| Formula | Space group | Case | Functional | Remark | Calculated band-gap energy [eV] | measured |
|---|---|---|---|---|---|---|
| hexagonal lanthanum trichloride | P6_3/m | - | hybrid DFT (HSE06) | - | 5.6 | band gap 7.0 eV |
| Cs2K3CuO2Te | P-4m2 | - | MS2 | - | 1.3 | - |
| Ag1 In3 Ni1 | P3m1 | (10-10)-plane biaxial strain: +1%, cell clamped out of plane | DFT (LDA) | - | 0.0 | - |
| W3MoSSe7 | P3m1 | +2% biaxial strain in the (0001) plane, other dimensions held | PBE0@PBE | - | 1.8 | - |
| Ge2NPO | Cc | +2.4% biaxial strain in the (001) plane | HSE06@PBE | - | 3.1 | - |
| Tl2ClI | Amm2 | -4.5% uniaxial strain along [100] | DFT-PBEsol | - | 1.5 | - |
| Nb1 Se3 Te1 W1 | P3m1 | (0001)-plane biaxial strain: +3%, cell clamped out of plane | rev-vdW-DF2 | - | 0.0 | - |
| Ga3 In5 Se8 | P3m1 | - | rev-vdW-DF2 | - | 0.2 | - |
| Ca1 N2 Zn2 | P-3m1 | using the SrZn2N2 cell parameters | HSE06+D3(BJ) | - | 1.3 | unstrained Ca1 N2 Zn2 (crystalline Ca1 N2 Zn2, P-3m1): band gap 1.9 eV (powder, 300 K, optical absorption) |
| hafnium zirconate (HfZrO4) | Cmmm | (001)-plane biaxial strain: +1.5% | DFT-PBE | - | 3.5 | - |
| Ga3 O6 Sc1 | R32 | - | r²SCAN+D3(BJ) | - | 3.9 | - |
| InAlAsSb | P3m1 | - | PBE+D3(BJ) | doubtful: so small a gap may close between the k-points | 0.0 | - |
| Mo2 S2 Se1 Te1 | P3m1 | - | hybrid DFT (HSE06) | - | 0.0 | - |
| Pd1 Sn4 | Ccce | (100)-plane biaxial strain: -0.75% | DFT-PBE | - | 0.0 | - |
| B1 scandium(III) nitride | - | uniaxially strained by -1.2% along [110] | WC | - | 0.0 | unstrained ScN (Fm-3m): band gap 0.9 eV |
| SrNb2O6 | P4/mmm | - | GW (G₀W₀@PBE) | - | 2.7 | SrNb2O6 (P21/c): band gap 4.18 eV (powder, UV-vis diffuse reflectance absorption edge) |